Ba$_{2}$IrScO$_{6}$ (barium iridium scandium oxide) [I4/mmm] by r²SCAN → lattice constant a 5.775 Å, lattice constant c 8.163 Å, density 7.415 g/cm³, mean distance to the nearest neighbour 2.175 Å
BaSbTe$_{2}$F [C2/m] by r2SCAN+D3(BJ) → lattice constant a 6.342 Å, lattice constant b 6.221 Å, lattice constant c 15.75 Å, density 5.703 g/cm³, mean distance to the nearest neighbour 2.733 Å, β of the conventional cell 91.90 °
Nb-W-Pt-Cu compound NbWPtCu [Pmm2] by r²SCAN → lattice constant a 2.731 Å, lattice constant b 4.478 Å, lattice constant c 4.921 Å, density 14.77 g/cm³, mean distance to the nearest neighbour 2.727 Å, shortest distance from Cu to its first shell of neighbours 2.723 Å
Ge$_{5}$Te$_{6}$ [R$\bar{3}$m] by rev-vdW-DF2 → lattice constant a 4.110 Å, lattice constant c 61.69 Å, density 6.232 g/cm³, mean distance to the nearest neighbour 2.867 Å
C$_{6}$H$_{10}$Cl$_{4}$N$_{4}$Pt [P$\bar{1}$] by r2SCAN+D3(BJ) → lattice constant a 7.010 Å, lattice constant b 7.055 Å, lattice constant c 7.210 Å, density 2.568 g/cm³, mean distance to the nearest neighbour 1.278 Å [experiment: a = 7.022 Å (293 K, powder X-ray diffraction, on the paper's own axes)]
GdCdAsO [P4/nmm], -0.8% isotropic strain within the (001) plane by PBEsol → lattice constant a 4.047 Å, lattice constant c 9.044 Å, density 8.083 g/cm³, mean distance to the nearest neighbour 2.518 Å, shortest distance from Gd to its first shell of neighbours 2.292 Å, longest distance from Gd to its first shell of neighbours 2.292 Å
Pd-In compound Pd$_{4}$In$_{3}$ [R$\bar{3}$] by r²SCAN → lattice constant a 12.17 Å, lattice constant c 5.614 Å, density 10.66 g/cm³, mean distance to the nearest neighbour 2.740 Å, shortest distance from Pd to its first shell of neighbours 2.735 Å, longest distance from Pd to its first shell of neighbours 3.541 Å
ordered LiAuSe$_{0.5}$S$_{0.5}$ [C2/m], -0.5% isotropic strain within the (010) plane by HSE06 (remark: doubtful: two programs disagree under PBEsol) → lattice constant a 10.56 Å, lattice constant b 4.649 Å, lattice constant c 11.64 Å, longest distance from Li to its first shell of neighbours 3.029 Å
Ta-W compound Ta$_{5}$W$_{2}$ [C2/m] by r²SCAN → lattice constant a 10.33 Å, lattice constant b 3.257 Å, lattice constant c 7.312 Å, density 17.39 g/cm³, mean distance to the nearest neighbour 2.763 Å, β of the conventional cell 98.79 °
calcium wolframate (CaWO$_{4}$) [I4$_{1}$/a], +3% strain applied along the [001] axis by r²SCAN → lattice constant a 5.226 Å, lattice constant c 11.70 Å, density 5.985 g/cm³, mean distance to the nearest neighbour 1.908 Å, shortest distance from O to its first shell of neighbours 1.799 Å, longest distance from O to its first shell of neighbours 1.799 Å [experiment: unstrained CaWO4 (scheelite, I41/a): a = 5.23, c = 11.35 Å, density = 6.1 g/cm³ (synthetic)]
Ba2Sr2Se3Te [I4/mmm], at 6 GPa by HSE06 → lattice constant a 6.347 Å, lattice constant c 12.56 Å, density 5.345 g/cm³, mean distance to the nearest neighbour 3.107 Å, shortest distance from Ba to its first shell of neighbours 3.141 Å, longest distance from Ba to its first shell of neighbours 3.173 Å
InGa$_{2}$BSb$_{4}$ [R3m], pressurized to 4 GPa by r²SCAN → lattice constant a 4.161 Å, lattice constant c 41.56 Å, density 6.013 g/cm³, mean distance to the nearest neighbour 2.497 Å, shortest distance from In to its first shell of neighbours 2.690 Å, longest distance from In to its first shell of neighbours 2.745 Å
ordered PbMgS$_{0.5}$Se$_{1.5}$ [P3m1] by HSE06 → lattice constant a 4.191 Å, lattice constant c 16.31 Å, density 4.899 g/cm³, mean distance to the nearest neighbour 2.641 Å
Co2NiCu2Al5 [Cm] by r²SCAN → lattice constant a 11.69 Å, lattice constant b 4.008 Å, lattice constant c 6.645 Å, density 5.608 g/cm³, mean distance to the nearest neighbour 2.404 Å, β of the conventional cell 123.4 °
Pr$_{2}$Zr$_{2}$O$_{5}$S$_{2}$ [I4/mmm] by PBEsol → lattice constant a 3.963 Å, lattice constant c 23.86 Å, density 5.393 g/cm³, mean distance to the nearest neighbour 2.270 Å, shortest distance from O to its first shell of neighbours 1.956 Å, longest distance from O to its first shell of neighbours 2.065 Å
BaCu$_{2}$TiS$_{4}$ (barium copper titanium sulfide) [I222], pressurized to 3 GPa by r²SCAN → lattice constant a 5.948 Å, lattice constant b 7.166 Å, lattice constant c 8.038 Å, density 4.270 g/cm³, mean distance to the nearest neighbour 2.313 Å